{"formula": "VAu", "sg": "P21/m", "xc": "PBEsol+DMFT", "theoretical electronic band gap [eV]": 0.00}
{"formula": "CrMn2Ni", "sg": "P4/mmm, #123", "case": "uniaxial strain ε = -0.75% along [100]", "xc": "optB88-vdW", "remark": "doubtful", "theoretical electronic band gap [eV]": 0.00}
{"formula": "CuInSiS4", "sg": "I-4, #82", "xc": "hybrid DFT (HSE06)", "theoretical electronic band gap [eV]": 2.81}
{"formula": "MgZn3O4", "sg": "P-4m2", "case": "+1% biaxial strain in the (001) plane", "measured": "MgZn3O4 (alloy, P63mc): band gap = 3.83 eV (film, optical absorption)", "xc": "N12-SX", "theoretical electronic band gap [eV]": 3.09}
{"formula": "ScTaTiFe3", "sg": "I4/mmm", "xc": "r²SCAN+rVV10", "theoretical electronic band gap [eV]": 0.00}
{"formula": "Ta2Nb4AsP5", "sg": "Cm, #8", "xc": "vdW-DF3-opt2", "theoretical electronic band gap [eV]": 0.00}
{"formula": "Au3LiZn2", "sg": "P4/mmm", "xc": "LAK", "theoretical electronic band gap [eV]": 0.00}
{"formula": "ScAlTa2O8", "sg": "Cmmm, #65", "xc": "evGW@r²SCAN", "theoretical electronic band gap [eV]": 4.87}